Calculated properties

We ran DFT (PBE) on MgZnTe2 (Pmc21) and found that its formation energy per atom is -0.65 eV/atom.
We ran DFT (r2SCAN) on GeTe (Pnma) (remark: doubtful: it includes the strain energy of another functional's geometry) and found that its formation energy per atom is 0.00 eV/atom. Measurements on GeTe (R3m) find a formation enthalpy of -49.6 kJ/mol (at 298 K).
We ran PBE+D3(BJ) on WMoS2Te2 (Pm) and found that its formation energy per atom is -0.46 eV/atom.
When ε-SnCu₃ (Pmmn) is calculated with PBE+rVV10L, the formation energy per atom is -0.02 eV/atom. Experiment gives it a formation enthalpy of -32.8 kJ/mol (orthorhombic Cu3Ti type).